Simulation summary

According to r2SCAN, In3Te4 (space group Fd-3m, cubic) has a volume of 34.5 Å^3/atom.
At the PBE level, Nb4CN2 (space group I4/mmm, tetragonal) shows a volume of 12.2 Å^3/atom.
At the r2SCAN level, α-CaF2 (-0.75% strain applied along the [110] axis) shows a volume of 13.5 Å^3/atom. Experimentally, unstrained CaF2 (Fm-3m) has a volume of 13.59 Å³/atom (298 K, diffraction).
According to MACE-MPA-0 (machine-learned potential), defect chalcopyrite HgAl2Se4 (space group I-4, tetragonal) (+1.5% isotropic strain within the (110) plane) has a volume of 27.5 Å^3/atom. Experimentally, unstrained HgAl2Se4 (I-4) has a volume of 24.99 Å³/atom (diffraction).